First-principles data

Compound & Symmetry & Case & Functional & Result & experimental value \\
\hline
GdLu7O12 & I212121 & T = 300 K & DFT (r2SCAN) & lattice thermal conductivity along the a axis 12 W/m-K; κph ∥ b 12 W/m-K; κ_lat (c axis) 12 W/m-K & - \\
CuInSnS4 & Imma & at 600 K & DFT (r2SCAN) & lattice thermal conductivity along the a axis 2.1 W/m-K; κph ∥ b 1.6 W/m-K; κ_lat (c axis) 1.9 W/m-K & - \\
double perovskite La2MgZrO6 & - & T = 300 K & DFT (r2SCAN) & phononic part of the thermal conductivity 3.8 W/m-K; κL (isotopically pure) 3.8 W/m-K; κ_lat (grain size 100 nm) 2.5 W/m-K; thermal diffusivity of the lattice 1.5 mm²/s; isochoric heat capacity per unit volume 2.54 MJ/(m³ K); heat-capacity-weighted relative anharmonic linewidth (% of phonon frequency) 2.9 & - \\
FeZr2S4 & Cm & T = 300 K & DFT (r2SCAN) & phononic part of the thermal conductivity 11 W/m-K; κL (isotopically pure) 11 W/m-K; κ_lat (grain size 100 nm) 5.6 W/m-K; thermal diffusivity of the lattice 6.1 mm²/s; isochoric heat capacity per unit volume 1.86 MJ/(m³ K); heat-capacity-weighted relative anharmonic linewidth (% of phonon frequency) 0.97 & - \\
Er2Si2O7 & C2/m & at 300 K & DFT (r2SCAN) & phononic part of the thermal conductivity 8.5 W/m-K; κL (isotopically pure) 8.6 W/m-K; κ_lat (grain size 100 nm) 5.1 W/m-K; thermal diffusivity of the lattice 3.8 mm²/s; isochoric heat capacity per unit volume 2.23 MJ/(m³ K); heat-capacity-weighted relative anharmonic linewidth (% of phonon frequency) 1.7 & thermal conductivity = 4.6 W/(m K) (polycrystal, 295 K, steady-state thermoreflectance) \\
CaBi2O6 & P-31m & at 600 K & DFT (r2SCAN) & phononic part of the thermal conductivity 3.3 W/m-K; κL (isotopically pure) 3.3 W/m-K; κ_lat (grain size 100 nm) 2.6 W/m-K; thermal diffusivity of the lattice 1.2 mm²/s; isochoric heat capacity per unit volume 2.64 MJ/(m³ K); heat-capacity-weighted relative anharmonic linewidth (% of phonon frequency) 3.4 & - \\
LBO (LiB3O5) & Pna21 & T = 300 K & DFT (r2SCAN) & lattice thermal conductivity along the a axis 4.9 W/m-K; κph ∥ b 5.2 W/m-K; κ_lat (c axis) 6.9 W/m-K & thermal conductivity = 3.5 W/(m K) (single crystal) \\
BaGa2O3S & Imm2 & T = 300 K & DFT (r2SCAN) & lattice thermal conductivity along the a axis 2.1 W/m-K; κph ∥ b 1.3 W/m-K; κ_lat (c axis) 1.7 W/m-K & - \\
CsTlY2S4 & P-6m2 & T = 600 K & r²SCAN+rVV10 & phononic part of the thermal conductivity 1.3 W/m-K; κL (isotopically pure) 1.3 W/m-K; κ_lat (grain size 100 nm) 1.1 W/m-K; thermal diffusivity of the lattice 0.86 mm²/s; isochoric heat capacity per unit volume 1.50 MJ/(m³ K); heat-capacity-weighted relative anharmonic linewidth (% of phonon frequency) 4.6 & - \\
FeAsP & P21/c & T = 300 K & DFT (r2SCAN) & lattice thermal conductivity along the a axis 26 W/m-K; κph ∥ b 35 W/m-K; κ_lat (c axis) 34 W/m-K & - \\
4H-PbI2 & - & T = 300 K & r²SCAN+rVV10 & lattice thermal conductivity along the a axis 0.87 W/m-K; κph ∥ b 0.87 W/m-K; κ_lat (c axis) 0.38 W/m-K & - \\
monoclinic double perovskite Sr2CoWO6 & - & T = 600 K & r²SCAN+U & phononic part of the thermal conductivity 2.0 W/m-K; κL (isotopically pure) 2.0 W/m-K; κ_lat (grain size 100 nm) 1.8 W/m-K; thermal diffusivity of the lattice 0.64 mm²/s; isochoric heat capacity per unit volume 3.11 MJ/(m³ K); heat-capacity-weighted relative anharmonic linewidth (% of phonon frequency) 6.1 & - \\
rhombohedral NaNbO3 & R3c & T = 300 K & DFT (r2SCAN) & lattice thermal conductivity along the a axis 3.8 W/m-K; κph ∥ b 3.8 W/m-K; κ_lat (c axis) 3.9 W/m-K & - \\
Cs3Sc2Cl9 & R-3c & T = 300 K & r²SCAN+rVV10 & lattice thermal conductivity along the a axis 0.60 W/m-K; κph ∥ b 0.60 W/m-K; κ_lat (c axis) 0.65 W/m-K & - \\
Sc2GeO5 & C2/c & T = 300 K & DFT (r2SCAN) & phononic part of the thermal conductivity 9.6 W/m-K; κL (isotopically pure) 9.7 W/m-K; κ_lat (grain size 100 nm) 5.2 W/m-K; thermal diffusivity of the lattice 4.0 mm²/s; isochoric heat capacity per unit volume 2.39 MJ/(m³ K); heat-capacity-weighted relative anharmonic linewidth (% of phonon frequency) 1.2 & - \\
langasite-type Ba3Co3(TeO6)(PO4)2 & - & T = 300 K & r²SCAN+U & lattice thermal conductivity along the a axis 1.2 W/m-K; κph ∥ b 1.2 W/m-K; κ_lat (c axis) 2.0 W/m-K & - \\
InS & C2/m & T = 300 K & r²SCAN+rVV10 & lattice thermal conductivity along the a axis 8.4 W/m-K; κph ∥ b 6.6 W/m-K; κ_lat (c axis) 2.6 W/m-K & - \\
In2CrTeO8 & Cmmm & T = 600 K & DFT (r2SCAN) & phononic part of the thermal conductivity 8.4 W/m-K; κL (isotopically pure) 8.4 W/m-K; κ_lat (grain size 100 nm) 6.2 W/m-K; thermal diffusivity of the lattice 2.6 mm²/s; isochoric heat capacity per unit volume 3.25 MJ/(m³ K); heat-capacity-weighted relative anharmonic linewidth (% of phonon frequency) 3.0 & - \\
MoMn2P12 & C2/c & T = 300 K & DFT (r2SCAN) & lattice thermal conductivity along the a axis 30 W/m-K; κph ∥ b 31 W/m-K; κ_lat (c axis) 26 W/m-K & - \\
Gd2NBr3 & P-1 & T = 300 K & r²SCAN+rVV10 & lattice thermal conductivity along the a axis 0.72 W/m-K; κph ∥ b 0.81 W/m-K; κ_lat (c axis) 1.1 W/m-K & - \\
pyrite-type PtP2 & Pa-3 & at 600 K & DFT (r2SCAN) & phononic part of the thermal conductivity 29 W/m-K; κL (isotopically pure) 29 W/m-K; κ_lat (grain size 100 nm) 14 W/m-K; thermal diffusivity of the lattice 11 mm²/s; isochoric heat capacity per unit volume 2.52 MJ/(m³ K); heat-capacity-weighted relative anharmonic linewidth (% of phonon frequency) 0.35 & - \\
BiScTeO6 & P-31c & T = 300 K & DFT (r2SCAN) & phononic part of the thermal conductivity 3.6 W/m-K; κL (isotopically pure) 3.6 W/m-K; κ_lat (grain size 100 nm) 2.8 W/m-K; thermal diffusivity of the lattice 1.5 mm²/s; isochoric heat capacity per unit volume 2.35 MJ/(m³ K); heat-capacity-weighted relative anharmonic linewidth (% of phonon frequency) 1.9 & - \\
Sm2O2S & P-3m1 & at 300 K & DFT (r2SCAN) & lattice thermal conductivity along the a axis 16 W/m-K; κph ∥ b 16 W/m-K; κ_lat (c axis) 11 W/m-K & - \\
trirutile V2WO6 & - & T = 600 K & r²SCAN+U & lattice thermal conductivity along the a axis 5.5 W/m-K; κph ∥ b 5.5 W/m-K; κ_lat (c axis) 4.2 W/m-K & - \\